First-principles data

We ran PBEsol on trigonal WMoSi in #156 and found that its density of states within about 0.2 eV of the Fermi energy is 0.769 states/eV per atom and its average v<sub>F</sub> is 3.305 10⁵ m/s.

When TaMoS3Se in P3m1 (-2% uniaxial strain along [1-100]) is calculated with RPBE, the density of states within about 0.2 eV of the Fermi energy is 0.419 states/eV per atom.

We ran LDA on tetragonal HfZrIr<sub>6</sub>B in #99 and found that its density of states within about 0.2 eV of the Fermi energy is 0.405 states/eV per atom.

We ran PBEsol on hexagonal La<sub>2</sub>NiSi<sub>3</sub> in #187 (with the lattice vectors of Nd<sub>2</sub>NiSi<sub>3</sub>) and found that its density of states within about 0.2 eV of the Fermi energy is 0.772 states/eV per atom.

When orthorhombic FeGeSi in #46 ([001]–[100] shear strain: +1.8%) is calculated with PBEsol, the density of states within about 0.2 eV of the Fermi energy is 0.417 states/eV per atom, the spin polarisation in the vicinity of the Fermi level is -23.44 % and the maximum site-projected spin moment is 1.258 μ_B.

We ran LDA on hexagonal WReSe<sub>4</sub> in #187 (pressure: 6 GPa) and found that its density of states within about 0.2 eV of the Fermi energy is 0.549 states/eV per atom.

When rhombohedral W<sub>6</sub>Mo in #148 ((0001) biaxial strain, ε = +3%) is calculated with PBE (remark: doubtful), the density of states within about 0.2 eV of the Fermi energy is 0.459 states/eV per atom.

When orthorhombic IrNiGeSi in #26 is calculated with PBE, the density of states within about 0.2 eV of the Fermi energy is 0.336 states/eV per atom.

We ran PBE on tetragonal CoRh<sub>4</sub>Al<sub>5</sub> in #83 (pressure: 20 GPa) and found that its density of states within about 0.2 eV of the Fermi energy is 0.254 states/eV per atom.

When Li3Ge in Fm-3m is calculated with revPBE+D3(BJ), the density of states within about 0.2 eV of the Fermi energy is 0.296 states/eV per atom, the average v<sub>F</sub> is 8.114 10⁵ m/s, the VRH shear modulus G is 31.69 GPa, the isotropic Young's modulus in the Voigt–Reuss–Hill (VRH) scheme is 75.69 GPa, the elastic stiffness constant C<sub>11</sub> is 58.82 GPa and the elastic stiffness constant C<sub>12</sub> is 32.49 GPa.

When monoclinic AuCr<sub>2</sub>RuO<sub>4</sub> in #12 is calculated with AM05 (remark: not the ground state), the density of states within about 0.2 eV of the Fermi energy is 0.785 states/eV per atom, the spin polarisation in the vicinity of the Fermi level is 14.18 % and the maximum site-projected spin moment is 2.761 μ_B.

We ran PBE on orthorhombic ordered Zr<sub>0.25</sub>Ti<sub>0.75</sub>Si in #47 and found that its density of states within about 0.2 eV of the Fermi energy is 0.547 states/eV per atom.

When TiWNi2Si4 in P2/m (at 8 GPa) is calculated with PBEsol, the density of states within about 0.2 eV of the Fermi energy is 0.462 states/eV per atom.

We ran optB86b-vdW on NaSr2OsS6 in Fm-3m (at 6 GPa) and found that its density of states within about 0.2 eV of the Fermi energy is 0.774 states/eV per atom.

When rhombohedral ordered ZnS<sub>0.5</sub>Se<sub>0.5</sub> in #166 is calculated with PBEsol, the density of states within about 0.2 eV of the Fermi energy is 0.225 states/eV per atom and the average v<sub>F</sub> is 4.127 10⁵ m/s.

We ran PBE on rhombohedral Hf<sub>5</sub>Al<sub>2</sub>C<sub>3</sub> in #166 (pressure: 8 GPa) and found that its density of states within about 0.2 eV of the Fermi energy is 0.274 states/eV per atom.

We ran TPSS on monoclinic TiIrSi<sub>2</sub> in #11 (uniaxial strain ∥ [001]: +2.25%) and found that its density of states within about 0.2 eV of the Fermi energy is 0.578 states/eV per atom.

When tetragonal SrRuO<sub>3</sub> in #140 (uniaxial strain ∥ [100]: +2.4%) is calculated with AM05, the density of states within about 0.2 eV of the Fermi energy is 0.619 states/eV per atom, the spin polarisation in the vicinity of the Fermi level is -16.81 % and the maximum site-projected spin moment is 1.024 μ_B. As measured, unstrained SrRuO3 (perovskite, Pnma) has an ordered moment of 1.4 μB (for Ru, neutron diffraction).

When YTi2Pb2Sb in P4mm (at 2 GPa) is calculated with PBE, the density of states within about 0.2 eV of the Fermi energy is 0.937 states/eV per atom.

We ran r2SCAN on tetragonal Ba<sub>2</sub>BiNbO<sub>6</sub> in #123 and found that its density of states within about 0.2 eV of the Fermi energy is 0.126 states/eV per atom.

When Sr2MnReSb4 in I-4m2 is calculated with PBE, the density of states within about 0.2 eV of the Fermi energy is 0.528 states/eV per atom, the spin polarisation in the vicinity of the Fermi level is -10.35 % and the maximum site-projected spin moment is 3.234 μ_B.

When orthorhombic CrCS in #31 ((001) biaxial strain, ε = -0.8%) is calculated with SCAN, the density of states within about 0.2 eV of the Fermi energy is 0.621 states/eV per atom, the strain energy is 0.895 meV/atom and the average in-plane stress (σ<sub>xx</sub> + σ<sub>yy</sub>)/2 (tensile > 0) is -1.656 GPa.

We ran PBE+D3(BJ) on hexagonal SbTaBi<sub>2</sub>I<sub>2</sub> in #187 and found that its density of states within about 0.2 eV of the Fermi energy is 0.688 states/eV per atom.

When CaCu5-type YCo<sub>5</sub> ((0001)-plane biaxial strain: -1.5%, cell clamped out of plane) is calculated with LDA, the density of states within about 0.2 eV of the Fermi energy is 1.789 states/eV per atom, the spin polarisation in the vicinity of the Fermi level is -56.21 % and the maximum site-projected spin moment is 1.347 μ_B. As measured, unstrained YCo5 (P6/mmm) has an ordered moment of 1.72 μB (for Co, polarized neutron diffraction).